First-principles data

At the hybrid DFT (HSE06) level, Au6CuPdIn2 (P3m1) (2:2 superlattice) shows a computed E_gap of 0.00 eV.
At the hybrid DFT (HSE06) level, CoCu3 (I4/mmm) shows a computed E_gap of 0.00 eV.
According to DFT (r2SCAN), V4AlInC2 (P-3m1) (2:2 superlattice) has a computed E_gap of 0.00 eV.
At the DFT-LDA level, Nb2Pd (I4/mcm) shows a computed E_gap of 0.00 eV.
At the hybrid DFT (HSE06) level, Pb2Mg2Sn2Te3Se3 (Pm) (1:1 superlattice) shows a computed E_gap of 0.45 eV.
According to RS-DDH, BaSrO4 (P-1) (2:2 superlattice) (remark: doubtful: the cells may differ in a second way, such as a distortion that only some of them made, so their differences needn't come from the stated change) has a computed E_gap of 5.20 eV.
According to GW (G0W0 from PBEsol), rock-salt PbS has a computed E_gap of 0.80 eV. Experiment gives it a band gap of 0.41 eV (powder, diffuse reflectance).
At the DFT (PBEsol) level, ZrTa3AlSn (Amm2) (2:2 superlattice) shows a computed E_gap of 0.00 eV.
At the DFT (PBEsol) level, Hf2SiGeO8 (P2/c) (2:2 superlattice) shows a computed E_gap of 4.78 eV.
According to hybrid DFT (HSE06), CaMgNbN3 (C2) has a computed E_gap of 2.26 eV.
At the MN12-SX level, In3GaTeSeS2 (Pm) (2:2 superlattice) shows a computed E_gap of 1.20 eV.
According to hybrid DFT (HSE06), Ca2Sn4Se3S3 (P2/c) (2:2 superlattice) has a computed E_gap of 0.80 eV.